Computed values

Q: What does PBEsol give for monoclinic Pb$_{2}$SnTeSe$_{2}$ in Cm?
A: The ΔH$_{f}$ is -0.44 eV per atom.

Q: What does PBEsol+DMFT give for orthorhombic ZrRhAs in Pnma?
A: The maximum dynamically screened moment of a d shell in the paramagnetic state is 0.000 Bohr magnetons and the maximum equal-time d-shell moment is 1.188 Bohr magnetons.

Q: What does HSE06 give for a (10$\bar{1}$1)-oriented surface of α-rhombohedral boron (12.0 Å thick film) (remark: doubtful)?
A: The workfunction is 4.71 eV.
Measurements on B (phase not stated) find a work function of 4.45 eV (relatively uncertain value, thermionic emission).

Task: estimate the PET-MAD-S 1.6 (machine-learned potential) result for aluminum substituting for zinc (next to 3 S and 1 Te) in monoclinic Cd$_{2}$Zn$_{2}$S$_{3}$Te in Pm (sublattice concentration 1/8).
Answer: ΔE$_{sub}$ 0.14 eV

Q: What does PBEsol+DMFT give for a (100)-oriented surface of tetragonal TiVAs in P4/nmm (7.1 Å thick film)?
A: The maximum dynamically screened moment of a d shell in the paramagnetic state is 0.568 Bohr magnetons, the maximum equal-time d-shell moment is 2.038 Bohr magnetons and the m*/m$_{band}$ is 1.337.

Task: estimate the optB88-vdW result for bismuth substituting for zirconium in monoclinic ZrTiTe$_{4}$ in P2/m (sublattice concentration 1/4).
Answer: density of states N(E) averaged over approximately E$_{F}$ ± 0.4 eV 0.386 states/eV per atom

Q: What does HISS give for the (10-10) surface of PtNi3 in R-3m (4.5 Å film)?
A: The density of states N(E) averaged over approximately E$_{F}$ ± 0.2 eV is 0.253 states/eV per atom, the DOS spin polarization near E$_{F}$ is -14.55 % and the largest atomic spin magnetic moment is 1.355 Bohr magnetons.

Q: What does HSE06 give for a (010)-oriented slab of YPt$_{2}$In (~9 Å thick, indexed on the ordered crystal's axes, outermost In replaced by Al)?
A: The density of states N(E) averaged over approximately E$_{F}$ ± 0.2 eV is 0.397 states/eV per atom.

Q: What does mBEEF give for the (100) surface of K3OBr in P4/mbm (18.2 Å film)?
A: The ionization energy is 1.76 eV.

Task: estimate the HSE06 result for nitrogen substituting for oxygen (2-fold site) in monoclinic NaBiHf$_{2}$O$_{6}$ in C2/m (sublattice concentration 1/18).
Answer: calculated occupied-unoccupied gap 2.068 eV, net spin magnetic moment per cell 1 Bohr magnetons and largest atomic spin magnetic moment 0.709 Bohr magnetons

Task: estimate the r²SCAN+D3(BJ)-ATM result for a neutral Se vacancy (site 1 of 3) in a sheet of PtTa2Se6 (27-atom cell, from the pure elements) (remark: doubtful: it includes the strain energy of another functional's geometry).
Answer: defect formation energy 2.85 eV

Task: estimate the LDA result for the (100) surface of CaTi2N3 in Immm (9.9 Å film) (remark: doubtful: it includes the strain energy of another functional's geometry).
Answer: surface energy per unit area 2.08 J m⁻²

Q: What does PET-OMat-S (machine-learned potential) give for antifluorite lithium telluride?
A: The volume is 23.0 Å³/atom.
When it is measured, the volume is 22.93 Å³/atom (diffraction).

Q: What does HSE06 give for neutral arsenic on the phosphorus site (site 2 of 2) in monoclinic La$_{6}$As$_{2}$P$_{3}$S in C2/m (36-site supercell, all Δμ = 0 relative to the elemental phases) (remark: doubtful: it includes the strain energy of another functional's geometry)?
A: The defect formation energy is 0.00 eV.

Q: What does MVS give for the (001) surface of KCN in Pmmn (5.3 Å film)?
A: The EA is 0.34 eV.

Task: estimate the PBEsol result for tetragonal Cs$_{2}$NiH$_{4}$ in I4/mmm (remark: without LO-TO splitting).
Answer: highest Γ-point phonon frequency 1840 cm⁻¹

Task: estimate the r²SCAN result for a (11$\bar{2}$0)-oriented surface of rhombohedral strontium digermanide (SrGe$_{2}$) in R$\bar{3}$m (8.2 Å thick film).
Answer: EA 3.19 eV

Q: What does r²SCAN give for a (11$\bar{2}$0)-oriented surface of hexagonal V$_{4}$GeSiN$_{2}$ in P$\bar{6}$m2 (5.9 Å thick film)?
A: The workfunction is 4.26 eV.

Q: What does SevenNet-l3i5 (machine-learned potential) give for hexagonal Mg$_{3}$Y$_{3}$RhPd$_{2}$ in P$\bar{6}$2m?
A: The c$_{44}$ is 27.22 GPa, the Poisson's ratio (Hill) is 0.386, the polycrystalline P-wave velocity is 4.164 km s⁻¹, the polycrystalline transverse sound velocity is 1.796 km s⁻¹ and the elastic-constant Debye temperature T$_{D}$ is 216.6 K.

Task: estimate the BEEF-vdW result for a (010)-oriented surface of monoclinic InAlSe$_{2}$ in Cc (8.7 Å thick film) (remark: doubtful: it includes the strain energy of another functional's geometry).
Answer: surface energy per unit area 0.18 J m⁻²

Q: What does r²SCAN+D3(BJ) give for a nanosheet of monoclinic Zr$_{2}$S$_{3}$Se in C2/m (layer count 2)?
A: The cleaving energy is 0.33 J m⁻².

Q: What does r²SCAN give for the (110) surface of ZrSnTe4 in Imma (8.4 Å film)?
A: The mean distance to the closest neighbouring atom is 2.808 angstrom, the height difference between the highest and lowest nuclei in the film is 6.909 angstrom and the shortest interatomic distance is 2.754 angstrom.

Q: What does PBEsol give for orthorhombic Ti$_{6}$MoCo$_{5}$ in Immm?
A: The density of states N(E) averaged over approximately E$_{F}$ ± 0.4 eV is 0.900 states/eV per atom, the DOS spin polarization near E$_{F}$ is 12.21 %, the Hill-averaged shear modulus G$_{H}$ is 70.25 GPa, the Hill-averaged Young's modulus is 187.2 GPa, the largest atomic spin magnetic moment is 0.618 Bohr magnetons and the Poisson's ratio (Hill) is 0.332.

Q: What does r²SCAN give for a (110)-oriented surface of monoclinic BiSO$_{3}$F in P2$_{1}$/m (7.6 Å thick film)?
A: The surface energy per unit area is 0.31 J m⁻².